{"compound": "zinc-blende BeS", "space_group": "F-43m", "system": "+1.5% biaxial strain parallel to (110)", "expt.": "unstrained BeS (F-43m): band gap = 5.5 eV", "method": "DSH", "computed VBM–CBM gap [eV]": 4.57}
{"compound": "Ga3Ge2Mg3Pt", "space_group": "P-62m", "method": "PBEsol", "lowest zone-center optical phonon frequency (negative if imaginary) [cm^-1]": 79.64, "ρab (phonon-limited, 300 K) [μΩ-cm]": 16.28, "phonon-limited resistivity along the c axis at 300 K [μΩ-cm]": 10.05, "electron-phonon coupling constant λ": 0.241, "average distance an electron travels between collisions at 300 K [nm]": 17.72}
{"compound": "AgNO3", "space_group": "R-3c", "method": "PBEsol", "remark": "without LO-TO splitting", "maximum zone-center phonon frequency (no LO-TO splitting) [cm^-1]": 1289}
{"compound": "Cl6CsSrTl", "space_group": "P312", "method": "r2SCAN+SOC", "volume [A^3/atom]": 38.1}
{"compound": "CoP4Ru3Y2", "space_group": "C222", "method": "PET-OMat-S (machine-learned potential)", "incompressibility [GPa]": 155}
{"compound": "BaInN", "space_group": "P4/nmm", "method": "r2SCAN", "volume [A^3/atom]": 24.0}
{"compound": "As3O2S4Sb", "space_group": "Cm", "method": "MACE-MPA-0+D3(BJ) (machine-learned potential)", "remark": "doubtful: the cell and its end members may not have kept one structure", "E_mix (ref. As2OS2 and Sb2OS2, both Cmc21) [meV/atom]": 22.93}
{"compound": "AlMn2Si", "space_group": "I4mm", "method": "OFR2", "mean density of states in a window of roughly ±0.2 eV centred on EF [states/eV per atom]": 0.580, "Fermi velocity averaged over the Fermi surface [10⁵ m/s]": 2.091}
{"compound": "AlC4RuZr6", "space_group": "P-6m2", "method": "PBEsol", "volume [A^3/atom]": 15.0}
{"compound": "GeNbNi", "space_group": "P4/nmm", "method": "optB86b-vdW", "volume [A^3/atom]": 14.5}
{"compound": "GeTaTi2", "space_group": "Fm-3m", "method": "LAK", "volume [A^3/atom]": 16.6}
{"compound": "V3MoSi2", "space_group": "Fmm2", "method": "MACE-MPA-0 (machine-learned potential)", "Voigt–Reuss–Hill shear modulus [GPa]": 81.97, "E_Hill [GPa]": 214.8, "νH": 0.310, "longitudinal acoustic velocity (polycrystalline average) [km/s]": 6.867, "vt (polycrystal) [km/s]": 3.601, "Debye temperature ΘD from the average sound velocity [K]": 505.4}
{"compound": "BaCsN3O6", "space_group": "R3", "method": "HSE06", "formation energy per atom [eV per atom]": -1.00}
{"compound": "MgNiPd2", "space_group": "P4/mmm", "method": "PET-OMat-S (machine-learned potential)", "remark": "without LO-TO splitting", "maximum zone-center phonon frequency (no LO-TO splitting) [cm^-1]": 293}
{"compound": "CuIrS4Sn", "space_group": "Imma", "method": "optB88-vdW", "computed lowest direct band-gap energy E_dir [eV]": 0.782}
{"compound": "CsO3RbSn2", "space_group": "R-3m", "method": "LDA", "Debye temperature ΘD from the average sound velocity [K]": 244.7}
{"compound": "AsIn6P5", "space_group": "P-4m2", "method": "B3PW91", "computed lowest direct band-gap energy E_dir [eV]": 1.447}
{"compound": "Sb2Sc3Zr", "space_group": "P-4m2", "method": "PET-MAD-S 1.6 (machine-learned potential)", "remark": "without LO-TO splitting", "maximum zone-center phonon frequency (no LO-TO splitting) [cm^-1]": 267}
{"compound": "As2Se3", "space_group": "R-3m", "system": "under biaxial strain of +3.6% in the (0001) plane, other dimensions fixed", "method": "rev-vdW-DF2", "strain energy per atom [meV/atom]": 23.13, "mean in-plane stress (negative in compression) [GPa]": 4.182}
{"compound": "CaGa2SiP4", "space_group": "I-42m", "method": "PBEsol", "remark": "doubtful", "low-frequency dielectric constant": 14.9}
{"compound": "AlB2-type MgB2", "space_group": "P6/mmm", "expt.": "volume = 9.68 Å³/atom (diffraction)", "method": "PBEsol", "volume [A^3/atom]": 9.5}
{"compound": "ordered AgIn0.5Al0.5Te2", "space_group": "I-4", "method": "rVV10", "remark": "doubtful: it includes the strain energy of another functional's geometry", "formation energy per atom [eV per atom]": -0.26}
{"compound": "NbCo2B4", "space_group": "Immm", "method": "r2SCAN", "formation energy per atom [eV per atom]": -0.49}
{"compound": "LaMg2Si2", "space_group": "P4/mmm", "method": "PET-OMAD-S (machine-learned potential)", "volume [A^3/atom]": 21.0}